| Compound | Space group | Case | Theory | Result | measured |
|---|---|---|---|---|---|
| TmCr4C | P6/mmm | - | DFT-PBE | lattice constant a 5.115 Å; lattice constant c 6.844 Å | - |
| Ge1 O6 Ti2 | C222 | - | DFT-PBE | volume 19.2 Å³/atom | - |
| Ti | Im-3m | - | GFN1-xTB (tight binding) | volume 17.8 Å³/atom | volume 17.68 Å³/atom (298 K, diffraction) |
| cubic Na<sub>2</sub>WO<sub>4</sub> | - | biaxially strained by +2.4% in the (001) plane | DFT-PBE | calculated band gap 4.78 eV | - |
| Al1 Ga3 N3 Sb1 | P3m1 | cell parameters taken from Ga<sub>3</sub>AlN<sub>3</sub>As | DFT-PBE | calculated band gap 0.00 eV | - |
| Hf1 Mo1 S4 | Pm | biaxially strained by +2% in the (001) plane | PBE+D3(BJ) | longest distance from Hf to its first shell of neighbours 2.591 Å; strain normal to the (001) plane -1.050 % | - |
| monoclinic GaAlO<sub>3</sub> | C2/m | biaxially strained by -3% in the (001) plane | PET-MAD-S 1.6 (machine-learned potential) | energy relative to the unstrained cell 22.81 meV/atom; mean in-plane stress, positive in tension -12.30 GPa | - |
| N2 Sc1 Y1 | P3m1 | - | DFT-PBEsol | volume 12.7 Å³/atom | - |
| ordered In<sub>0.5</sub>Al<sub>0.5</sub>Sb | P3m1 | cell parameters taken from InGaSb<sub>2</sub> | revPBE | lowest optical phonon at the zone centre (negative if imaginary) 41.01 cm⁻¹ | - |
| ordered Mg<sub>0.75</sub>Zn<sub>0.25</sub>S | C2/m | +2.4% (010) biaxial strain, out-of-plane dimension fixed | DFT-r2SCAN | mean electron effective mass 0.36 m_e | - |
| As2 O6 Pb1 | P-31m | cell parameters taken from HgAs<sub>2</sub>O<sub>6</sub> | vdW-DF | shear modulus (Hill average) 60.97 GPa; Young's modulus (Hill average) 160.0 GPa; elastic constant C11 285.2 GPa; elastic constant C12 126.4 GPa; elastic constant C13 96.42 GPa | - |
| Al3 Cu1 Pt1 Ti1 | Amm2 | P = 1.5 GPa | DFT-r2SCAN | lattice constant a 3.891 Å; lattice constant b 3.696 Å; lattice constant c 11.95 Å; density 7.485 g/cm³; mean distance to the nearest neighbour 2.671 Å; shortest distance from Al to its first shell of neighbours 2.645 Å | - |
| Ge1 O4 Ti1 | P-4m2 | - | DFT-PBE | formation energy -2.13 eV/atom | - |
| B2 MgLu | Pm-3m | - | DFT-PBEsol | density of states within about 0.2 eV of the Fermi level 1.122 states/eV per atom; mean Fermi velocity 3.800 10⁵ m/s | - |
| BaLaMn2O6 | P4/mmm | spins alternating (001) planes | DFT-PBE | net magnetic moment 0.00 μB/atom | BaLaMn2O6 (A-site ordered perovskite, tetragonal, P4/mmm): saturation moment per atom 0.6 μB (in 5 T field, magnetization) |
| B1 P2 Sc1 | Amm2 | - | DFT-PBEsol | volume 15.5 Å³/atom | - |